Calculated properties

[DFT-LDA] 4H-tin(IV) sulfide, sheet, 1-layer: ionisation energy = 6.92 eV; vs expt.: SnS2 (P-3m1): ionisation energy 6.44 eV (single crystal, 300 K, slight surface contamination, possible band bending, XPS)
[hybrid DFT (HSE06)] AgBiPI (R3m), (11-20) surface, 8.1 Å film: ionisation energy = 5.30 eV
[HSE06@PBE] GaAl2As3, (100) film, about 10 Å thick ({110} on the underlying cubic axes), with Sb for the outermost As: ionisation energy = 5.01 eV
[PBE0@PBE] germanium(IV) nitride, (0001) film, roughly 8 Å in thickness, outermost N sites occupied by As: ionisation energy = 6.74 eV
[PBE+D3] stannic oxide (0001) surface (P3221), 6.4 Å slab: ionisation energy = 7.97 eV; vs expt.: SnO2 (rutile, P42/mnm): ionisation energy 8.5 eV
[rev-vdW-DF2] silicon dioxide, (001) film, roughly 9 Å in thickness, outermost O sites occupied by S: ionisation energy = 7.17 eV
[rev-vdW-DF2] GeSb2Se4 (R3m), sheet, 1-layer (remark: doubtful): ionisation energy = 5.05 eV
[vdW-DF-cx] ZrTiSeS5 (Pm), sheet, 1-layer (remark: doubtful): ionisation energy = 5.79 eV
[revPBE] ordered GaP0.5As0.5 (11-20) surface (P3m1), 7.8 Å slab: ionisation energy = 5.30 eV
[DFT-LDA] Zn2AsBr (R3m), (11-20) surface, 4.1 Å film: ionisation energy = 5.94 eV
[DFT (PBEsol)] CdZnSe2 (Cm), (010) surface, 4.1 Å film: ionisation energy = 5.96 eV
[revPBE] Ge3H, sheet, with Br for the outermost H: ionisation energy = 5.28 eV
[DFT (PBE)] InGaO2, sheet (remark: doubtful): ionisation energy = 7.31 eV
[RPBE+D3] BiSb3Te6 (Pm), sheet, 2L: ionisation energy = 4.70 eV
[DFT (PBE)] rhombohedral indium(III) oxide (10-11) surface, 4.6 Å slab: ionisation energy = 5.86 eV; vs expt.: In2O3 (Ia-3): ionisation energy 8.15 eV
[DFT-LDA] Sb2Te2S, sheet: ionisation energy = 5.06 eV